DFT results

When hexagonal gallium nitride is calculated with vdW-DF3-opt2, the C33 is 368 GPa, the C44 is 89.9 GPa and the C66 is 107 GPa. Experimentally, it has a C33 of 398 GPa (wurtzite), a C44 of 105 GPa (single crystal, 300 K) and a C66 of 122 GPa (wurtzite, Brillouin scattering).

We ran B3LYP on orthorhombic aluminum tungstate and found that its C33 is 150 GPa, its C44 is 51.4 GPa and its C66 is 39.8 GPa.

We ran vdW-DF2 on scandium aluminate perovskite [Pnma] and found that its C33 is 368 GPa, its C44 is 108 GPa and its C66 is 141 GPa.

When L12 CoPt3 is calculated with revPBE, the C33 is 305 GPa, the C44 is 105 GPa and the C66 is 105 GPa. When it is measured, the C44 is 102 GPa (L12 ordered (Cu3Au type), single crystal, 300 K, inelastic neutron scattering).

When BaMnF4 (barium manganese fluoride) [Cmc2_1] is calculated with revPBE, the C33 is 66.6 GPa, the C44 is 11.7 GPa and the C66 is 17.1 GPa.

We ran revPBE on LaRu4Sb12 [Im-3] and found that its C33 is 180 GPa, its C44 is 38.1 GPa and its C66 is 38.1 GPa.

When beta-K2SO4-type thallium selenate is calculated with LDA (remark: it relaxed far from the starting structure), the C33 is 53.8 GPa, the C44 is 7.9 GPa and the C66 is 9.0 GPa.

We ran B3LYP on bismuth-I and found that its C33 is 7.0 GPa, its C44 is 3.8 GPa and its C66 is 19.6 GPa. In the lab, it shows a C33 of 38.1 GPa (single crystal, 301 K, adiabatic), a C44 of 11.5 GPa (trigonal, single crystal, 298 K) and a C66 of 19.4 GPa (at 290 K, by ultrasonic pulse echo overlap, on a single crystal).

When CaCu5-type lanthanum pentanickel [P6/mmm] is calculated with rVV10, the C33 is 255 GPa, the C44 is 60.3 GPa and the C66 is 46.8 GPa. When it is measured, the C33 is 230 GPa (hexagonal) and the C44 is 59.9 GPa (hexagonal).

We ran RPBE on gamma'-molybdenum monocarbide and found that its C33 is 459 GPa, its C44 is 154 GPa and its C66 is 174 GPa.

We ran AM05 on Mo (molybdenum) [Im-3m] and found that its C33 is 504 GPa, its C44 is 109 GPa and its C66 is 109 GPa. In experiments on it, the C44 is 109.2 GPa (bcc, 298 K).

We ran r²SCAN+D3 on åkermanite (dicalcium magnesium disilicate) and found that its C33 is 169 GPa, its C44 is 31.3 GPa and its C66 is 64.0 GPa. Measurements on it find a C33 of 151 GPa (295 K, piezoelectric resonance), a C44 of 30 GPa (295 K, piezoelectric resonance) and a C66 of 54 GPa (295 K, piezoelectric resonance).